Computed values

MACE-MPA-0 (machine-learned potential) gives Ba4 Cl1 H1 N2 in R3̄m, no. 166 a cell volume per atom of 26.6 Å³/atom. HSE06 predicts that Au1 Lu1 S3 Sr1 in Cmcm, no. 63 has a cell volume per atom of 22.4 Å³/atom. PBEsol gives Co5 Nb1 Ti4 in P4/mmm, no. 123 (at 1.5 GPa) a cell volume per atom of 12.7 Å³/atom. HSE06 predicts that Al1 Bi1 H1 K1 in P3m1, no. 156 has a cell volume per atom of 26.7 Å³/atom. r2SCAN predicts that RhZnSn in F-43m has a cell volume per atom of 18.7 Å³/atom. HSE06 predicts that Y3Rh2Ag in P4/mmm (+0.75% biaxial strain in the (001) plane) has a cell volume per atom of 21.5 Å³/atom. PET-MAD-S 1.6 (machine-learned potential) gives Cu₂GeSe₃ (copper germanium selenide) in P31m, no. 157 a cell volume per atom of 21.8 Å³/atom. In the lab, Cu2GeSe3 (Cc) shows a volume of 21.48 Å³/atom (293 K, diffraction). r2SCAN predicts that monoclinic wolframite scandium orthoniobate (+2% uniaxial strain along [001]) has a cell volume per atom of 11.7 Å³/atom. HSE06 gives Zr2TiVN4 in P3m1 a cell volume per atom of 10.4 Å³/atom. PET-MAD-S 1.6 (machine-learned potential) predicts that Au1 Cs2 F1 in Cmcm, no. 63 has a cell volume per atom of 34.2 Å³/atom. WC gives ZnTe (zinc telluride) in P6₄22, no. 181 (+1.5% uniaxial strain along [0001]) a cell volume per atom of 25.2 Å³/atom. Measurements on unstrained ZnTe (F-43m) find a volume of 28.08 Å³/atom (diffraction). MACE-MPA-0 (machine-learned potential) gives Ga1 N1 Y3 in Pm3̄m, no. 221 (-0.8% uniaxial strain along [001]) a cell volume per atom of 21.4 Å³/atom. rev-vdW-DF2 gives LaRh3Ga2 in P6/mmm a cell volume per atom of 17.5 Å³/atom. TPSS predicts that KAsTe2 in R3m has a cell volume per atom of 32.9 Å³/atom. HSE06 gives Cl1 Fr2 I5 Mn1 in I4mm, no. 107 a cell volume per atom of 43.4 Å³/atom. SevenNet-l3i5 (machine-learned potential) predicts that Cs2SrZn2S4 in C2/m has a cell volume per atom of 29.4 Å³/atom.